Calculated properties

Formula	Symmetry	System	Method	Remark	Theoretical band gap [eV]	measured
NiAlF5	Immm	-	PBEsol	-	0.6	-
InSb	-	sheet	LDA+SOC	-	0.0	-
AgCu2Ga	P4/mmm, #123	ε_biax = +3% in the (001) plane, all other strains zero	LDA	-	0.0	-
marcasite-type RuAs2	Pnnm	-	B3LYP	-	1.4	band gap = 0.69 eV (powder, temperature-dependent resistivity)
GaSe	-	2D sheet, biaxial strain ε_∥ = -2%	HSE06@PBE	-	3.3	-
BN	Fmm2, #42	ε_biax = -3.6% in the (010) plane, all other strains zero	GFN1-xTB (tight binding)	-	4.1	unstrained BN (hexagonal, P63/mmc): band gap = 6.4 eV (approximate)
ordered W0.25Mo0.75S0.25Se1.75	-	2D sheet, biaxial strain ε_∥ = +1%	r²SCAN	-	1.5	-
Ga3AsSb2	Imm2, #44	-2.4% strain along [100], no Poisson relaxation	B3LYP	doubtful: the step to a band edge, which was taken from another method's bands, may not hold here	0.0	-